formula; space group; case; method; remark; result; experimental value
hexagonal La₃BeScS₇(101̄1) surface; P6₃; -; r2SCAN; -; surface energy γ 0.7 J/m^2; -
ZB GaAs; -; K_Ga defect; the study of a defect (r2SCAN, against HSE06's band edges); -; defect formation energy at mid-gap under the most favorable growth conditions 3.69 eV; -
tetragonal RaSc₂O₂(105) surface; I4/mmm; -; r2SCAN+rVV10; perhaps lowered by a distortion; surface energy γ 0.7 J/m^2; -
trigonal Ba₅Nb₄O₁₅(011̄2) surface; P3̄m1; -; r2SCAN; -; surface energy γ 0.9 J/m^2; -
orthorhombic ZnTa₂O₆; -; -; HSE06; -; computed band gap 5.5 eV; band gap 4.36 eV
monoclinic K₂PbIn₂O₆(131) surface; C2/m; -; r2SCAN; -; surface energy γ 0.6 J/m^2; -
cubic Fe₂IrGa; F4̄3m; -; r2SCAN; -; net magnetization 1.4 Bohr magnetons per atom; -
cubic AcAg; Pm3̄m; -; r2SCAN; -; "shear elastic modulus 20 GPa; Young's modulus (Y) 52 GPa"; -
tetragonal TlInSe2; I4/mcm; neutral In vacancy; r2SCAN+rVV10; -; M_tot(with vacancy) − M_tot(pristine) 0.00 Bohr magnetons; -
Zn2In2Se5; R3m; -; r2SCAN+rVV10; -; ΔE_f -0.7 eV per atom; -
Li2Zn3Ge6O16; P21; -; HSE06; -; computed minimum direct band gap 4.77 eV; -
In2SeS; P3m1; -; an optimally tuned hybrid (PBE-based, with a spin-orbit correction); -; computed lowest direct band gap minus fundamental band gap from the optimally tuned hybrid 0.92 eV; -
SiAs; P63/mmc; -; r2SCAN+rVV10; -; "density 3.73 g/cc; E_compound − E_competing phases 15 meV per atom; cohesion energy 4.04 eV per atom"; SiAs (C2/m): density 3.76 g/cm³
trigonal HfAl₄C₄; P3̄m1; Cuᵢ defect; r2SCAN; -; "E_bind (single Cu interstitial) -1.80 eV; V(host + one Cu atom) − V(host) 7.8 Å3; change in total magnetic moment of the cell on adding one Cu atom 0.00 Bohr magnetons"; -
cubic LuCu₅; -; -; r2SCAN; -; ΔE_f -0.2 eV per atom; formation enthalpy -112.8 kJ/mol, or -0.1948 eV/atom (powder, direct synthesis calorimetry)
cubic SrAcZn₂; Fm3̄m; -; r2SCAN; -; computed band gap 0.0 eV; -